Simulation summary

β-thorium(IV) chloride by HSEsol => calculated widest gap near the Fermi level 5.309 eV, calculated gap between filled and empty levels 5.309 eV
Sb4SSe3I4 [Pm] by r2SCAN+D3(BJ) => calculated widest gap near the Fermi level 1.565 eV, calculated gap between filled and empty levels 1.565 eV
AlPb2TaO6 [Pmm2] by DFT-HSE06 => calculated widest gap near the Fermi level 2.578 eV, calculated gap between filled and empty levels 2.578 eV
TiHf2O6 [C222], Ag_{Hf} defect, 25% Ag-doped by HSE03 => calculated widest gap near the Fermi level 2.502 eV, calculated gap between filled and empty levels 0.375 eV, net spin moment of the cell 1 μB, largest spin moment on one atom 0.315 μB
Ge2STe [Cm], neutral Ge_{Te} defect, -2% biaxial strain in the (100) plane (hexagonal {0001}), 36-atom supercell by DFT-PBE => calculated widest gap near the Fermi level 0.205 eV, calculated gap between filled and empty levels 0.000 eV
InAlN2 [P3m1] by WC => calculated widest gap near the Fermi level 0.924 eV, calculated gap between filled and empty levels 0.924 eV [measured: Al0.5In0.5N (alloy, wurtzite, P63mc): optical gap 2.56 eV (film, sputtered on sapphire, degenerate n-type 10^20-10^21 cm-3, Burstein-Moss shifted)]
Zn5S4Se [R3m] by DFT-PBEsol => calculated widest gap near the Fermi level 1.573 eV, calculated gap between filled and empty levels 1.573 eV
InGaAl2Sb4 [I-42m], neutral Ga-on-Al antisite, 32-atom cell by PBE0 => calculated widest gap near the Fermi level 2.033 eV, calculated gap between filled and empty levels 2.033 eV
hafnium germanate [Cmmm], N_{O} defect (next to 1 Ge and 2 Hf), 6.25% N-doped by HSE06@PBE => calculated widest gap near the Fermi level 2.207 eV, calculated gap between filled and empty levels 2.207 eV, net spin moment of the cell 1 μB, largest spin moment on one atom 0.256 μB
In3GaAl2N6 [P1], neutral Ga_{Al} defect (site 2 of 2), supercell of 24 atoms by DFT-r2SCAN => calculated widest gap near the Fermi level 1.209 eV, calculated gap between filled and empty levels 1.209 eV
Mg2AlN2I [I-4m2], neutral V_{N} defect, supercell of 30 atoms by DFT-r2SCAN => calculated widest gap near the Fermi level 0.942 eV, calculated gap between filled and empty levels 0.228 eV
Ge2SiN4 [Pm] by SCAN => calculated widest gap near the Fermi level 3.351 eV, calculated gap between filled and empty levels 3.351 eV
zinc metasilicate [R32] by DFT-r2SCAN => calculated widest gap near the Fermi level 3.961 eV, calculated gap between filled and empty levels 3.961 eV
ZrTiO4 [Pc] by DFT (LDA) => calculated widest gap near the Fermi level 2.890 eV, calculated gap between filled and empty levels 2.890 eV [measured: ZrTiO4 (alloy, Pbcn): band gap 3.65 eV (diffuse reflectance at room temperature)]
In2GaAlS6 [R3] by DFT-PBE (remark: doubtful) => calculated widest gap near the Fermi level 1.144 eV, calculated gap between filled and empty levels 1.144 eV
2H-molybdenum diselenide, neutral V_{Se} defect, supercell of 24 atoms by HSE06@PBE => calculated widest gap near the Fermi level 0.757 eV, calculated gap between filled and empty levels 0.757 eV [measured: MoSe2 (P63/mmc): band gap 1.1 eV (n-type)]
GaAlN2 [P3m1], Mg_{Al} defect, 1/9 substitution by PW91 (remark: doubtful: the moment doesn't fit the electron count, so bands are partly filled on this k-mesh) => calculated widest gap near the Fermi level 2.888 eV, calculated gap between filled and empty levels 0.000 eV
Li2BaMgP2O8 [P-3] by DFT-PBEsol => calculated widest gap near the Fermi level 5.849 eV, calculated gap between filled and empty levels 5.849 eV
Mg3ZnO4 [Cm], F_{O} defect (site 4 of 8), 6.25% F-doped by DFT-PBEsol => calculated widest gap near the Fermi level 1.881 eV, calculated gap between filled and empty levels 0.000 eV
GaAl5N6 [Cm], neutral Ga_{Al} defect (site 3 of 5), supercell of 36 atoms by DFT-HSE06 => calculated widest gap near the Fermi level 4.777 eV, calculated gap between filled and empty levels 4.777 eV
In4GaP5 [Imm2] by DFT-PBEsol => calculated widest gap near the Fermi level 0.684 eV, calculated gap between filled and empty levels 0.684 eV [measured: Ga0.2In0.8P (alloy, F-43m): band gap 1.54 eV (single crystal, 300 K, direct, absorption)]
alpha-cesium antimony chloride [P321], neutral O_{i} defect, supercell of 28 atoms by HSE06@PBE => calculated widest gap near the Fermi level 2.885 eV, calculated gap between filled and empty levels 2.885 eV [measured: undoped Cs3Sb2Cl9 (P321): optical gap 2.86 eV (single crystal, 295 K, UV-vis absorption edge)]
inverse spinel Mg2SnO4 [Imma], Cu substituting for Mg (4-fold site), 1 in 8 by DFT (LDA) => calculated widest gap near the Fermi level 1.117 eV, calculated gap between filled and empty levels 0.000 eV
SnSi4C5 [I-4m2] by mBJ => calculated widest gap near the Fermi level 1.921 eV, calculated gap between filled and empty levels 1.921 eV